Simulation summary

- strontium tin oxide Sr3Sn2O7 (space group #63): HSE06 least vertical distance from the electrons' band to the next, near its edge, in HSE06, up to 5 eV 1.77 eV
- wurtz-stannite Cu2MnSiSe4: r2SCAN+rVV10 shear modulus 24 GPa, Young's modulus 65 GPa
- RuO4 (space group P-43n): G0W0 with the Bethe-Salpeter equation (from r2SCAN) theoretical optical gap by G0W0 and the Bethe-Salpeter equation 2.56 eV, energy of the lowest direct exciton by G0W0 and the Bethe-Salpeter equation 2.56 eV, theoretical binding energy of the exciton that the optical gap counts 2.30 eV
- Ti-Pd-Zn compound Ti3PdZn2 (space group #99): r2SCAN (remark: the magnetic order is undecided) largest atomic moment 0.18 μB, magnetisation 0.03 T, size of the spin polarisation at Fermi level 4 %, lead of parallel spins over the best other order 0.0 meV per magnetic atom
- barium copper selenide BaCu3Se3 (space group #223): r2SCAN+rVV10 formation energy -0.80 eV/atom
- Ni-Ir compound Ni5Ir6 (space group #2): r2SCAN (remark: the magnetic order is undecided) magnetic moment 0.25 μB/atom
- zinc manganese oxide ZnMn11O16 (space group #21): r2SCAN+U formation energy -2.04 eV/atom
- digallium pentatelluride (space group #87), neutral Te vacancy (V_Te), Te-rich: r2SCAN+rVV10 formation energy 1.73 eV
- Hg2NiTeO6 (space group #148): r2SCAN+U+rVV10 magnetic moment 0.00 μB/atom
- Al2Si4O10(O2) (space group P-1): HSE06 theoretical band gap 5.71 eV
- terbium zinc germanide TbZnGe (space group #194), (10-14) slab: r2SCAN work function 3.96 eV
- vanadium boride V3B2 (space group #127): r2SCAN elongation of the equilibrium shape 1, flatness of the equilibrium shape 1.06, share of the equilibrium shape on its main form of face 38 %, mean surface energy of the equilibrium shape 3.725 J/m², formation energy of a 5 nm particle -0.512 eV per atom, sphericity of the equilibrium shape 0.96
- strontium magnesium silicide Sr3Mg4Si4 (space group #71), ion: N, by: interstitial, directions: 1: a learned potential (on structures that it relaxed and DFT didn't) migration barrier for interstitial N along the easiest path, by a learned potential 1.46 eV
- orthorhombic zinc silicon nitride (space group #33): an optimally tuned hybrid (PBE-based) tuned share of exact exchange at short range 25.9 %, spread of the Wannier function that it's tuned on 1.35 Å²
- LaNbO3(TeO3) (space group P-1): r2SCAN magnetic moment 0.00 μB/atom
- scandium oxysulfide (space group #194): r2SCAN+rVV10 volume 13.4 Å³/atom [expt.: volume = 13.43 Å³/atom (diffraction)]
- Dy3BiO3 (space group C2/m): HSE06 (remark: 4f levels left out) theoretical band gap 0.69 eV
- 10H-silicon carbide(01-11) surface (space group #156): r2SCAN+rVV10 (remark: may be polar) surface energy 3.61 J/m2 [expt.: SiC (hexagonal, P63mc): mean surface energy = 3 J/m²]
- strontium zinc arsenide Sr2Zn2As3 (space group #12): a learned potential, on slabs that it relaxed and DFT didn't mean surface energy of the equilibrium shape, from slabs that a learned potential relaxed and DFT didn't 0.73 J/m², share of the equilibrium shape on its main form of face, from slabs that a learned potential relaxed and DFT didn't 29 %, flatness of the equilibrium shape, from slabs that a learned potential relaxed and DFT didn't 1.04, elongation of the equilibrium shape, from slabs that a learned potential relaxed and DFT didn't 1.166, sphericity of the equilibrium shape, from slabs that a learned potential relaxed and DFT didn't 0.91
- KZr2Te6 (space group Amm2): r2SCAN+rVV10 volume 31.3 Å³/atom
- Fe-Co-Al compound Fe4CoAl2 (space group #166), (11-20) slab: r2SCAN adsorption energy of H by r2SCAN -0.79 eV, adsorption energy of NH2 by r2SCAN -0.78 eV, adsorption energy of H less that of NH2 by r2SCAN -0.01 eV
- barium vanadium oxide BaV3O8 (space group #11): r2SCAN+U swelling on filling with Li 1.4 %, mean voltage on filling with Li 2.19 V, energy above rivals once filled with Li 58 meV per atom, Li atoms taken up per formula unit 1, mean binding energy of Li in the voids 2.19 eV
- Nb-Ir-Zn compound NbIrZn (space group #216): r2SCAN formation energy -0.19 eV/atom
- Sr7Au5 (space group C2/m): r2SCAN mean energy of a set of vacancies 0.81 eV
- Sr2P2Se6 (space group #14): HSE06 complexity factor of the holes in HSE06 1.2, hole mass in HSE06, in the lightest direction 1.49 mₑ, hole mass in HSE06, in the heaviest direction 3.24 mₑ, least vertical distance from the holes' band to the next, near its edge, in HSE06 0.00 eV, assured complexity factor of the holes in HSE06 1.0, assured density-of-states mass of the holes in HSE06 1.81 mₑ
- AlSb (space group F-43m), (100) surface: r2SCAN+rVV10 surface energy 0.99 J/m2
- barium copper sulfur fluoride (space group #129): r2SCAN bulk modulus 67 GPa
- Nd-W compound Nd63W (space group #225): r2SCAN (remark: 4f moments left out; the magnetic order is undecided) magnetic moment 0.00 μB/atom
- Nb2W3 (space group I4/mmm): r2SCAN shear modulus 99 GPa, Young's modulus 262 GPa
- Ga4GeSb2Se(100) surface (space group #82): r2SCAN+rVV10 surface energy 0.78 J/m2
- Co3Ni2 (space group R-3m), interstitial B: r2SCAN binding energy of one added B atom -0.40 eV, volume that one added B atom takes up 8.4 Å³, change of the cell's net moment with one B atom added -1.49 μB
- boron nitride (space group #216): r2SCAN magnetic moment 0.00 μB/atom